Calculated properties

Q: What does r2SCAN+D3(BJ) give for CdSn2ZnO4 (space group Pmm2, no. 25) (at 6 GPa)?
A: The lattice parameter along the a axis is 5.362 angstrom, the b is 5.427 angstrom, the unit cell dimension c is 3.988 angstrom, the volumetric mass density is 6.856 g cm⁻³ and the average nearest-neighbor distance is 2.060 angstrom.

Task: estimate the PBE result for MnGeS2 (space group C2/m) (-1.5% biaxial strain in the (001) plane).
Answer: lattice parameter along the a axis 6.377 angstrom, b 3.679 angstrom, unit cell dimension c 6.598 angstrom, volumetric mass density 4.350 g cm⁻³, average nearest-neighbor distance 2.601 angstrom and minimum distance from Ge to its nearest neighbors 2.701 angstrom

Task: estimate the PBEsol result for Mn2ZnTe3 (space group P-3m1, no. 164).
Answer: lattice parameter along the a axis 3.905 angstrom, unit cell dimension c 9.945 angstrom, volumetric mass density 7.055 g cm⁻³, average nearest-neighbor distance 2.782 angstrom, minimum distance from Mn to its nearest neighbors 2.765 angstrom and largest Mn–ligand distance in the first coordination shell 2.773 angstrom

Task: estimate the PBEsol result for PVO4 (space group Cmmm, no. 65) (-1.2% biaxial strain in the (001) plane).
Answer: lattice parameter along the a axis 6.090 angstrom, b 6.189 angstrom, unit cell dimension c 2.686 angstrom, volumetric mass density 4.786 g cm⁻³, average nearest-neighbor distance 1.731 angstrom and minimum distance from O to its nearest neighbors 1.643 angstrom

As measured, K2TeOF4 (Cmcm) has a = 6.3, b = 13.989, c = 6.517 Å (diffraction, on the paper's own axes).
Task: estimate the r²SCAN result for K2TeOF4 (space group Cmcm, no. 63).
Answer: lattice parameter along the a axis 6.247 angstrom, b 13.40 angstrom, unit cell dimension c 6.624 angstrom, volumetric mass density 3.568 g cm⁻³, average nearest-neighbor distance 2.169 angstrom and minimum distance from Te to its nearest neighbors 1.795 angstrom

Task: estimate the PBEsol result for Y3ScSi6N8O6 (space group Cm, no. 8) (+0.5% uniaxial strain along [100]).
Answer: lattice parameter along the a axis 10.68 angstrom, b 10.70 angstrom, unit cell dimension c 4.838 angstrom, volumetric mass density 4.136 g cm⁻³, average nearest-neighbor distance 1.784 angstrom and minimum distance from Y to its nearest neighbors 2.336 angstrom

Q: What does PBE+U give for MnZnNi4O8 (space group F-43m)?
A: The lattice parameter along the a axis is 8.365 angstrom.

Task: estimate the PBE result for SmCo2Zn (space group P6_3/mmc, no. 194).
Answer: lattice parameter along the a axis 5.121 angstrom and unit cell dimension c 16.84 angstrom

In experiments on V3Pt (Pm-3n), a = 4.814 Å (A15).
Task: estimate the PBEsol result for A15 V3Pt (space group Pm-3n).
Answer: lattice parameter along the a axis 4.754 angstrom, volumetric mass density 10.75 g cm⁻³ and average nearest-neighbor distance 2.447 angstrom

Task: estimate the PBE result for Ga3Li (space group Pm-3m, no. 221) (-2.4% biaxial strain in the (111) plane).
Answer: lattice parameter along the a axis 4.048 angstrom, volumetric mass density 5.416 g cm⁻³, average nearest-neighbor distance 2.817 angstrom, minimum distance from Li to its nearest neighbors 2.817 angstrom, largest Li–ligand distance in the first coordination shell 2.907 angstrom and strain perpendicular to the (111) plane 2.242 %

Q: What does PBEsol give for HfVO4 (space group Cmmm, no. 65) (-3% biaxial strain in the (001) plane)?
A: The lattice parameter along the a axis is 6.331 angstrom, the b is 6.392 angstrom, the unit cell dimension c is 3.161 angstrom, the volumetric mass density is 7.619 g cm⁻³, the average nearest-neighbor distance is 1.922 angstrom and the minimum distance from V to its nearest neighbors is 1.857 angstrom.

Q: What does PBE+D3(BJ) give for MoVS3Te (space group P3m1, no. 156)?
A: The lattice parameter along the a axis is 3.240 angstrom, the unit cell dimension c is 12.05 angstrom, the volumetric mass density is 5.620 g cm⁻³, the average nearest-neighbor distance is 2.431 angstrom, the minimum distance from Te to its nearest neighbors is 2.708 angstrom and the largest Te–ligand distance in the first coordination shell is 2.708 angstrom.

Task: estimate the r²SCAN result for NaZn2BO3F2 (space group R32) (at 5 GPa).
Answer: lattice parameter along the a axis 4.788 angstrom, unit cell dimension c 15.37 angstrom, volumetric mass density 4.089 g cm⁻³, average nearest-neighbor distance 1.746 angstrom and ⟨d⟩ from the Zn site to its 4 NNs 1.906 angstrom

Task: estimate the PBEsol result for Mg2Zn2S3Se (space group P3m1).
Answer: lattice parameter along the a axis 3.939 angstrom, unit cell dimension c 12.90 angstrom, volumetric mass density 3.396 g cm⁻³ and average nearest-neighbor distance 2.375 angstrom

Q: What does LDA give for Cr2Nb2C3Si (space group P3m1, no. 156)?
A: The lattice parameter along the a axis is 3.006 angstrom, the unit cell dimension c is 21.75 angstrom, the volumetric mass density is 6.906 g cm⁻³ and the average nearest-neighbor distance is 2.129 angstrom.

Experiment gives Mn3ZnC (perovskite, Pm-3m) a = 3.92 Å.
Task: estimate the PBE result for antiperovskite Mn3ZnC (spins ferromagnetic).
Answer: lattice parameter along the a axis 3.873 angstrom, volumetric mass density 6.923 g cm⁻³ and average nearest-neighbor distance 2.097 angstrom

Task: estimate the PBE result for Tm3Mn4Si4 (space group Immm).
Answer: lattice parameter along the a axis 3.999 angstrom, b 6.811 angstrom and unit cell dimension c 13.29 angstrom

Q: What does PBE+U give for Li4Ti5V3O16 (space group Cm, no. 8)?
A: The lattice parameter along the a axis is 10.34 angstrom, the b is 5.942 angstrom, the unit cell dimension c is 9.619 angstrom and the angle β between the conventional lattice vectors a and c is 90.00 degrees.

Q: What does PBEsol give for Zn10SSe8Te (space group Cm, no. 8)?
A: The lattice parameter along the a axis is 28.46 angstrom, the b is 4.006 angstrom, the unit cell dimension c is 8.008 angstrom, the volumetric mass density is 5.311 g cm⁻³, the average nearest-neighbor distance is 2.424 angstrom and the angle β between the conventional lattice vectors a and c is 98.09 degrees.

Task: estimate the PBE+U result for MnNbF7 (space group P2_1/m, no. 11).
Answer: lattice parameter along the a axis 5.421 angstrom, b 8.065 angstrom, unit cell dimension c 5.729 angstrom and angle β between the conventional lattice vectors a and c 93.90 degrees

Q: What does PBEsol give for SrCaTi2O6 (space group P4mm, no. 99)?
A: The lattice parameter along the a axis is 3.857 angstrom, the unit cell dimension c is 7.839 angstrom, the volumetric mass density is 4.550 g cm⁻³ and the average nearest-neighbor distance is 2.025 angstrom.

Q: What does PBEsol give for Mg3Cd5 (space group P3m1, no. 156) (-3% uniaxial strain along [1-100])?
A: The lattice parameter along the a axis is 3.094 angstrom, the unit cell dimension c is 19.66 angstrom, the volumetric mass density is 6.302 g cm⁻³, the average nearest-neighbor distance is 3.015 angstrom, the minimum distance from Cd to its nearest neighbors is 3.011 angstrom and the largest Cd–ligand distance in the first coordination shell is 3.223 angstrom.

Task: estimate the PBE result for GaVCGe (space group P3m1, no. 156).
Answer: lattice parameter along the a axis 3.285 angstrom, unit cell dimension c 13.82 angstrom, volumetric mass density 5.279 g cm⁻³ and average nearest-neighbor distance 2.169 angstrom

In the lab, BaS (Fm-3m) shows a = 6.386 Å (rock salt) and a density of 4.25 g/cm³.
Task: estimate the PBE result for NaCl-type BaS.
Answer: lattice parameter along the a axis 6.447 angstrom, volumetric mass density 4.199 g cm⁻³ and average nearest-neighbor distance 3.223 angstrom

Task: estimate the PBEsol result for Gd2SiMoO8 (space group I-4, no. 82) (-1.5% biaxial strain in the (001) plane).
Answer: lattice parameter along the a axis 4.989 angstrom, unit cell dimension c 11.21 angstrom, volumetric mass density 6.742 g cm⁻³, average nearest-neighbor distance 1.820 angstrom, minimum distance from O to its nearest neighbors 1.666 angstrom and largest O–ligand distance in the first coordination shell 1.775 angstrom

Q: What does r²SCAN give for Bi4O4TeSe (space group Cmmm, no. 65) (+1% uniaxial strain along [010])?
A: The lattice parameter along the a axis is 5.571 angstrom, the b is 12.68 angstrom, the unit cell dimension c is 5.572 angstrom, the volumetric mass density is 9.335 g cm⁻³, the average nearest-neighbor distance is 2.543 angstrom and the minimum distance from Te to its nearest neighbors is 3.381 angstrom.

Task: estimate the r²SCAN result for Zr2Mo2C3Si (space group P6_3mc, no. 186) (-1% uniaxial strain along [0001]).
Answer: lattice parameter along the a axis 3.215 angstrom, unit cell dimension c 22.92 angstrom, volumetric mass density 7.097 g cm⁻³, average nearest-neighbor distance 2.261 angstrom, minimum distance from Si to its nearest neighbors 2.572 angstrom and largest Si–ligand distance in the first coordination shell 2.809 angstrom

Task: estimate the PBE result for Y4MgZnSe8 (space group F-43m) (at 0.5 GPa).
Answer: lattice parameter along the a axis 11.57 angstrom, volumetric mass density 4.617 g cm⁻³ and average nearest-neighbor distance 2.644 angstrom

Task: estimate the PBEsol result for In3GaN4 (space group Pm) (+1% biaxial strain in the (010) plane).
Answer: lattice parameter along the a axis 8.250 angstrom, b 3.408 angstrom, unit cell dimension c 8.294 angstrom, volumetric mass density 6.712 g cm⁻³, average nearest-neighbor distance 2.070 angstrom and minimum distance from N to its nearest neighbors 1.947 angstrom

Q: What does PBE give for GeSi2C3 (space group P6_3mc, no. 186) (-1.6% biaxial strain in the (11-20) plane)?
A: The lattice parameter along the a axis is 3.115 angstrom, the unit cell dimension c is 15.20 angstrom, the volumetric mass density is 4.239 g cm⁻³, the average nearest-neighbor distance is 1.883 angstrom, the minimum distance from Si to its nearest neighbors is 1.861 angstrom and the largest Si–ligand distance in the first coordination shell is 1.910 angstrom.

Q: What does PBEsol give for TiMo3Co8 (space group P-4m2, no. 115)?
A: The lattice parameter along the a axis is 4.636 angstrom, the unit cell dimension c is 6.547 angstrom, the volumetric mass density is 9.525 g cm⁻³ and the average nearest-neighbor distance is 2.433 angstrom.

Q: What does PBEsol give for In2Ga3Al3N8 (space group Pm) (+1% biaxial strain in the (100) plane)?
A: The lattice parameter along the a axis is 7.633 angstrom, the b is 3.262 angstrom, the unit cell dimension c is 7.800 angstrom, the volumetric mass density is 5.412 g cm⁻³, the average nearest-neighbor distance is 1.942 angstrom and the minimum distance from In to its nearest neighbors is 2.093 angstrom.